Computed values

TaNb₄VN₆ (tantalum niobium vanadium nitride) (P4/mmm), at 10 GPa by DFT (PBEsol) → calculated E_gap 0.00 eV
Pb₂SbNbO₆ (Amm2) by HSE06@PBE → calculated E_gap 1.10 eV
intermetallic Mn₃CuAu₂Sn₂ (Amm2), +2% uniaxial strain along [100], other dimensions held by vdW-DF-C09 → calculated E_gap 0.00 eV
Ga₄Te₂SeS (P3m1), +2.4% biaxial strain in the (0001) plane, other dimensions held by r²SCAN+D3(BJ) → calculated E_gap 0.25 eV
Co₆HfZr₂Si₆ (cobalt hafnium zirconium silicide) (C2/m), +1.6% biaxial strain in the (001) plane by AM05 → calculated E_gap 0.00 eV
Ga₃AlN₄ (gallium aluminum nitride) (P4̄3m), +1% uniaxial strain along [111], other dimensions held by rSCAN → calculated E_gap 2.71 eV [lab value: Ga3AlN4 (alloy, P63mc): band gap 3.95 eV (film, 106 nm, 300 K, spectroscopic ellipsometry)]
intermetallic Pt₄Zn₃Sn₃ (P2/m) by SCAN → calculated E_gap 0.00 eV
Zr2CS MAX phase (P63/mmc), at 2.5 GPa by DFT (PBEsol) → calculated E_gap 0.00 eV [lab value: Zr2CS (211 MAX phase, hexagonal, P63/mmc) at ambient pressure: band gap 0 eV (metallic, no gap)]
LaPd2As2 (I4/mmm), -2% biaxial strain in the (001) plane by DFT (PBE) → calculated E_gap 0.00 eV [lab value: unstrained LaPd2As2 (ThCr2Si2 type, collapsed tetragonal, I4/mmm): band gap 0 eV (a metal, no gap)]
TiSSe, two-dimensional crystal, +1.2% biaxial strain in its plane by DFT-LDA → calculated E_gap 0.00 eV
In₄S₃Se₃ (R32), -1.2% biaxial strain in the (10-10) plane by r²SCANh → calculated E_gap 0.55 eV
Ti₂CoNiSi₂ (titanium cobalt nickel silicide) (P2₁/m) by DFT (PBE) → calculated E_gap 0.00 eV
hexagonal nickel selenide, +1% biaxial strain in the (0001) plane by DFT (PBEsol) → calculated E_gap 0.00 eV
Ti3Mo3C4Si2 (P-3m1) by DFT (PBE) → calculated E_gap 0.00 eV
CuSn₂ZnO₄ (copper tin zinc oxide) (P4mm), at 1.5 GPa by r²SCAN+D3(BJ) → calculated E_gap 0.00 eV
Sc₂In₂GaN₅ (scandium indium gallium nitride) (R3m), -0.75% biaxial strain in the (0001) plane by DFT-LDA → calculated E_gap 1.58 eV
SnTiO3 (Pm-3m), on the lattice of SnZrO3 by PBE+U → calculated E_gap 1.65 eV [lab value: unstrained SnTiO3 (R-3): band gap 1.82 eV (powder, diffuse reflectance)]
PbO₂ (lead dioxide) (P4₂/mnm) by DFT (PBEsol) → calculated E_gap 1.14 eV [lab value: optical gap 1.7 eV (β)]
Al₃As₂Sb (Imm2), +2.4% uniaxial strain along [100], other dimensions held by HSE06 hybrid DFT → calculated E_gap 1.81 eV
Sc₂GaAlO₆ (scandium gallium aluminum oxide) (P6̄m2), +2.4% uniaxial strain along [11-20] by optB88-vdW → calculated E_gap 3.24 eV
β-silicon nitride, started as P63/m by DFT (PBE) → calculated E_gap 4.25 eV [lab value: Si3N4 (amorphous): band gap 5.0 eV (approximate value)]
La₄CuAlO₈ (lanthanum copper aluminum oxide) (C2/m) by r²SCAN+rVV10 → calculated E_gap 0.34 eV
TaNbC₂ (tantalum niobium carbide) (Cm) by DFT (PBEsol) → calculated E_gap 0.00 eV
YIn₃O₆ (yttrium indium oxide) (R3) by HSE06@PBE → calculated E_gap 3.52 eV
AgCuAu2Sn2 (Immm), +1% biaxial strain in the (010) plane by DFT (PBE) → calculated E_gap 0.00 eV
K₂HF (P4/mmm), +3% biaxial strain in the (110) plane by HSE06 hybrid DFT → calculated E_gap 5.05 eV
W₃MoS₈ (tungsten molybdenum sulfide) (P6̄m2), +3.6% shear strain between [0001] and [11-20] by HSE06@PBE → calculated E_gap 1.43 eV [lab value: Mo0.25W0.75S2 (alloy, P63/mmc): optical gap 1.9 eV (1 layer, reflectance contrast at room temperature)]
CsNaPb₂Cl₆ (cesium sodium lead chloride) (P4/mmm) by HSE06@PBE → calculated E_gap 2.54 eV
MoSeTe (P6₃mc) by GW (G0W0 from PBE) → calculated E_gap 0.76 eV
intermetallic Fe₉NiPtPd (Pm) by DFT (PBEsol) → calculated E_gap 0.00 eV
MoRe (Cmm2) by r2SCAN meta-GGA → calculated E_gap 0.00 eV [lab value: MoRe (phase not stated): band gap 0 eV (a metal, no gap)]
SnSiO₄ (F4̄3m) by DFT-LDA → calculated E_gap 3.16 eV